Calculated properties

## LaPdGa [P-62m]
PBEsol results
volume: 20.9 Å³ per atom

## Cr7Ge [P4/mmm], middle pair
MS-PBEl results
remark: doubtful
density of states within about 0.4 eV of the Fermi level: 0.458 states/eV per atom
spin polarisation near the Fermi level: -75.79 %
net spin moment of the cell: 4.103 μB
largest spin moment on one atom: 2.413 μB

## Sr2Ga3Al5 [C222]
r²SCAN results
density of states within about 0.4 eV of the Fermi level: 0.235 states/eV per atom

## ordered Ta<sub>0.25</sub>Nb<sub>0.75</sub>Fe<sub>2</sub> [R3m], Mn<sub>Fe</sub> (site 2 of 4), 1 in 32
MACE-MPA-0 (machine-learned potential) results
substitution energy: 0.03 eV

## In<sub>3</sub>Sn [Pm-3m], (111) surface, 10.8 Å film
r²SCAN results
remark: doubtful
density of states within about 0.2 eV of the Fermi level: 0.497 states/eV per atom

## Sc<sub>2</sub>Zn<sub>2</sub>O<sub>5</sub> [R3m], Hf<sub>Sc</sub> (5-fold site), 1 in 8
LDA results
remark: doubtful: it includes the strain energy of another functional's geometry
substitution energy: 1.18 eV

## Al<sub>3</sub>GaPAs<sub>2</sub>Sb [P1]
HSE06 results
hole mass (harmonic mean over directions): 0.244 m_e
energy of mixing from Ga4PAs2Sb and Al4PAs2Sb in the I-4 structure: 2.214 meV/atom

## wurtzite CdTe, Zn<sub>Cd</sub>, 1 in 18
r²SCAN results
calculated widest gap near the Fermi level: 1.228 eV
calculated gap between filled and empty levels: 1.228 eV
measured: CdTe (P63mc): band gap = 1.47 eV (film, UV-Vis absorption)